{"compound": "TiSnPtS₆", "space_group": "P3m1", "method": "optB88-vdW", "formation energy [eV per atom]": -0.86}
{"compound": "Cs2Pb2I2Cl3Br", "space_group": "Amm2", "method": "DFT-PBEsol", "volume [Å³ per atom]": 38.7}
{"compound": "MgZnZr₂Rh₂", "space_group": "Imma", "method": "DFT-PBEsol", "longitudinal speed of sound in a polycrystal [km/s]": 5.032, "transverse speed of sound in a polycrystal [km/s]": 2.699, "elastic Debye temperature [K]": 351.2}
{"compound": "CdIr₂Sn₂", "space_group": "P3̄m1", "system": "+3% equibiaxial strain in (0001)", "method": "HISS", "calculated band gap [eV]": 0.00}
{"compound": "GaAl₂N₃", "space_group": "P6₃mc", "system": "at 4 GPa", "lab value": "GaAl2N3 (alloy, P63mc): band gap = 4.87 eV (film, optical transmittance and reflectance)", "method": "M11-L", "calculated band gap [eV]": 3.89}
{"compound": "CdAlSiN3", "space_group": "P21", "method": "SevenNet-l3i5 (machine-learned potential)", "formation energy [eV per atom]": -0.88}
{"compound": "Ga₂O₃ (gallium oxide)", "space_group": "Pbcn", "lab value": "Ga2O3 (C2/m): volume = 10.44 Å³/atom (273 K, diffraction)", "method": "DFT (LDA)", "volume [Å³ per atom]": 9.3}
{"compound": "MgPb₃S₄", "space_group": "P3m1", "method": "DFT (LDA)", "remark": "without LO-TO splitting", "highest zone-center phonon frequency [cm⁻¹]": 346}